{"formula": "Cu-Ni-Co compound CuNi2Co3", "sg": "P4/mmm, No. 123", "xc": "DFT-PBEsol", "DOS within ~0.2 eV of EF [states/eV per atom]": 1.085, "degree of spin polarisation around EF [%]": -72.13, "Voigt–Reuss–Hill shear modulus [GPa]": 105.0, "E_VRH [GPa]": 272.0, "C11 [GPa]": 408.9, "C12 [GPa]": 99.03}
{"formula": "InP", "sg": "Fm-3m", "case": "on the lattice of ScP", "xc": "DFT (r2SCAN)", "DOS within ~0.2 eV of EF [states/eV per atom]": 0.443, "average vF [10⁵ m/s]": 7.445}
{"formula": "Zr-Pd compound ZrPd2", "sg": "I4/mmm, No. 139", "case": "using the TiPd2 cell parameters", "xc": "DFT (LDA)", "DOS within ~0.2 eV of EF [states/eV per atom]": 0.593}
{"formula": "Rh-Cu compound Rh2Cu3", "sg": "R-3m, No. 166", "xc": "LDA (VWN)", "DOS within ~0.2 eV of EF [states/eV per atom]": 1.461, "degree of spin polarisation around EF [%]": -19.04, "largest atomic spin magnetic moment [μB]": 0.438}
{"formula": "Ga4BP4Sb", "sg": "R3m", "case": "at 3 GPa", "xc": "DFT-PBEsol", "DOS within ~0.2 eV of EF [states/eV per atom]": 0.125}
{"formula": "Sc-Pt-Cu compound ScPt2Cu", "sg": "I4/mmm, No. 139", "xc": "DFT-PBEsol", "DOS within ~0.2 eV of EF [states/eV per atom]": 0.343, "average vF [10⁵ m/s]": 6.150, "Voigt–Reuss–Hill shear modulus [GPa]": 76.37, "E_VRH [GPa]": 201.9, "C11 [GPa]": 257.9, "C12 [GPa]": 152.0}
{"formula": "Co3Si", "sg": "Fm-3m", "xc": "PBEsol+SOC", "DOS within ~0.2 eV of EF [states/eV per atom]": 1.403, "largest atomic spin magnetic moment [μB]": 1.444, "highest atom-resolved orbital moment mL in absolute value [μB]": 0.124}
{"formula": "zinc telluride", "sg": "P6_3/mmc, No. 194", "xc": "DFT-PBEsol", "DOS within ~0.2 eV of EF [states/eV per atom]": 0.287, "average vF [10⁵ m/s]": 5.630}
{"formula": "barium iridium zinc oxide Ba2IrZnO6", "sg": "Fm-3m, No. 225", "case": "(001) plane strained biaxially by +1%", "xc": "PBEsol+SOC", "remark": "not the ground state", "DOS within ~0.2 eV of EF [states/eV per atom]": 0.507, "largest atomic spin magnetic moment [μB]": 0.828, "highest atom-resolved orbital moment mL in absolute value [μB]": 0.086}
{"formula": "cobalt distannide", "sg": "I4/mcm, No. 140", "case": "+1.2% [100] uniaxial strain", "xc": "hybrid DFT (HSE06)", "DOS within ~0.2 eV of EF [states/eV per atom]": 0.317, "strain energy [meV per atom]": 1.751, "uniaxial tensile stress (negative in compression) [GPa]": 2.507}
{"formula": "Cu-Zn compound Cu3Zn", "sg": "P-6m2, No. 187", "xc": "optB88-vdW", "DOS within ~0.2 eV of EF [states/eV per atom]": 0.297, "average vF [10⁵ m/s]": 10.10}
{"formula": "chromium indium boride Cr2InB2", "sg": "Cmmm, No. 65", "case": "+4.5% [010] uniaxial strain", "xc": "DFT-PBEsol", "DOS within ~0.2 eV of EF [states/eV per atom]": 0.710, "strain energy [meV per atom]": 11.36, "uniaxial tensile stress (negative in compression) [GPa]": 7.349}
{"formula": "scandium iron oxide ScFeO3", "sg": "Amm2, No. 38", "case": "using the TiFeO3 cell parameters", "lab value": "unstrained ScFeO3 (R3c): ordered moment = 3.71 μB (for Fe, 5 K, neutron powder diffraction)", "xc": "PBEsol+SOC", "DOS within ~0.2 eV of EF [states/eV per atom]": 0.488, "largest atomic spin magnetic moment [μB]": 3.308, "highest atom-resolved orbital moment mL in absolute value [μB]": 0.067}
{"formula": "Pd-Cu-Al compound PdCuAl2", "sg": "P4/mmm, No. 123", "xc": "WC", "DOS within ~0.2 eV of EF [states/eV per atom]": 0.211, "average vF [10⁵ m/s]": 10.95}
{"formula": "Zr-Rh-Pd-Al compound Zr3RhPd2Al3", "sg": "P-62m, No. 189", "xc": "hybrid DFT (HSE06)", "DOS within ~0.2 eV of EF [states/eV per atom]": 0.468}
{"formula": "Hf3CN2", "sg": "Immm, No. 71", "case": "using the Ti3CN2 cell parameters", "xc": "hybrid DFT (HSE06)", "DOS within ~0.2 eV of EF [states/eV per atom]": 0.180}